{"compound": "W2ZrTa3", "space_group": "P4/mmm", "system": "+3% uniaxial strain along [001]", "method": "vdW-DF3-opt1", "remark": "without LO-TO splitting", "top optical phonon [cm⁻¹]": 181}
{"compound": "MgCdZn2S4", "space_group": "P-42m", "system": "+2% biaxial strain in the (001) plane", "method": "DFT-LDA", "volume [Å³ per atom]": 20.9}
{"compound": "CsCdTlCl6", "space_group": "P312", "method": "DFT (PBEsol)", "remark": "without LO-TO splitting", "top optical phonon [cm⁻¹]": 242}
{"compound": "Sn2AlLiO6", "space_group": "R3", "method": "mBJ", "remark": "doubtful", "hole mass (harmonic mean over directions) [m_e]": 2.529}
{"compound": "baddeleyite-type titanium dioxide", "space_group": "P21/c", "method": "DD-r2SCANH", "calculated band gap [eV]": 3.97, "measured": "TiO2 (phase not stated): band gap = 3.05 eV (at T above 800 K)"}
{"compound": "BaLuO6I", "space_group": "P312", "system": "+2% biaxial strain in the (0001) plane", "method": "r2SCAN meta-GGA", "energy relative to the unstrained cell [meV/atom]": 8.855, "mean in-plane stress, positive in tension [GPa]": 4.257}
{"compound": "Mg2CaAsSb", "space_group": "P3m1", "method": "HSE06 hybrid DFT", "calculated smallest direct gap [eV]": 1.670}
{"compound": "Ruddlesden-Popper ZrBa2O4", "system": "+1% uniaxial strain along [100]", "method": "rigid-ion Morse (force field)", "volume [Å³ per atom]": 17.1, "measured": "unstrained ZrBa2O4 (I4/mmm): volume = 17.16 Å³/atom (diffraction)"}
{"compound": "MoZn3O6", "space_group": "R3", "system": "-2% biaxial strain in the (0001) plane", "method": "RS-DDH", "calculated smallest direct gap [eV]": 3.354}
{"compound": "ZrTiSe4", "space_group": "P2/m", "system": "-3% uniaxial strain along [010], other dimensions held", "method": "r2SCAN+D3(BJ)", "calculated band gap [eV]": 0.00}
{"compound": "HgAg2GeS2Te2", "space_group": "Fmm2", "method": "MS0", "remark": "doubtful: it includes the strain energy of another functional's geometry", "energy of formation [eV per atom]": -0.14}
{"compound": "Al2In2PSb3", "space_group": "R3m", "method": "PET-OMat-S (machine-learned potential)", "energy of formation [eV per atom]": -0.14}
{"compound": "ZnPtCaSr", "space_group": "F-43m", "method": "HSE06 hybrid DFT", "calculated band gap [eV]": 0.00}
{"compound": "Ga6As5N", "space_group": "P31m", "method": "r2SCAN meta-GGA", "volume [Å³ per atom]": 20.4}
{"compound": "GaNaCs2F6", "space_group": "Fm-3m", "method": "r2SCAN meta-GGA", "static permittivity": 6.6}
{"compound": "InTl3H4S4", "space_group": "P1", "method": "HSE06+D3(BJ)", "remark": "doubtful: the cell and its end members may not have kept one structure", "energy of mixing from InHS and TlHS in the P-1 structure [meV/atom]": -7.470}
{"compound": "PbCdSb2", "space_group": "I-42d", "method": "PET-OMAD-S (machine-learned potential)", "energy of formation [eV per atom]": 0.12}
{"compound": "Al4SrS7", "space_group": "C2/c", "system": "+2% uniaxial strain along [010]", "method": "HSE06 hybrid DFT", "calculated band gap [eV]": 3.80}
{"compound": "AgW7", "space_group": "C2/m", "method": "GFN1-xTB (tight binding)", "volume [Å³ per atom]": 17.3}
{"compound": "BiRbSeTe", "space_group": "R3m", "method": "r2SCAN meta-GGA", "calculated band gap [eV]": 1.46}
{"compound": "BaLaPd2P2", "space_group": "P-3m1", "system": "at 3 GPa", "method": "DFT (PBEsol)", "volume [Å³ per atom]": 21.3}
{"compound": "MgZnPb2Br8", "space_group": "C2/m", "system": "-1.5% uniaxial strain along [010]", "method": "HSE06+D3(BJ)", "calculated smallest direct gap [eV]": 3.823, "energy relative to the unstrained cell [meV/atom]": 0.825, "uniaxial stress, positive in tension [GPa]": -0.609}
{"compound": "PtHfSSe3", "space_group": "Pm", "method": "r2SCAN+D3(BJ)", "hole mass (harmonic mean over directions) [m_e]": 0.554}
{"compound": "La2MgSiO6", "space_group": "R-3", "method": "HISS", "calculated band gap [eV]": 6.20}
{"compound": "Zn4BeSe5", "space_group": "I-4", "method": "DFT (PBEsol)", "energy of formation [eV per atom]": -0.69}
{"compound": "Cd3ZnS3Te", "space_group": "P3m1", "system": "-3% biaxial strain in the (0001) plane", "method": "BEEF-vdW", "lowest optical phonon at the zone centre (negative if imaginary) [cm⁻¹]": 22.61}
{"compound": "GaInAs2", "space_group": "R-3m", "method": "HISS", "volume [Å³ per atom]": 25.5}
{"compound": "MoTiZr", "space_group": "P3m1", "method": "DFT (PBEsol)", "density of states within about 0.2 eV of the Fermi level [states/eV per atom]": 0.995, "mean Fermi velocity [10⁵ m/s]": 2.818, "shear modulus (Hill average) [GPa]": 33.21, "Young's modulus (Hill average) [GPa]": 92.50, "elastic constant C11 [GPa]": 187.2, "elastic constant C12 [GPa]": 152.1}
{"compound": "AlSc2N3", "space_group": "P-3m1", "system": "+2.4% biaxial strain in the (0001) plane, other dimensions held", "method": "sX-LDA", "calculated band gap [eV]": 1.23}
{"compound": "SnAlLiS4", "space_group": "I-4", "method": "HISS", "remark": "without LO-TO splitting", "top optical phonon [cm⁻¹]": 463}
{"compound": "SnCaF4", "space_group": "P4/mmm", "method": "r2SCAN meta-GGA", "calculated smallest direct gap [eV]": 4.159}
{"compound": "Cd2Ag3", "space_group": "Immm", "system": "-4.5% uniaxial strain along [001]", "method": "vdW-DF3-opt1", "density of states within about 0.2 eV of the Fermi level [states/eV per atom]": 0.281}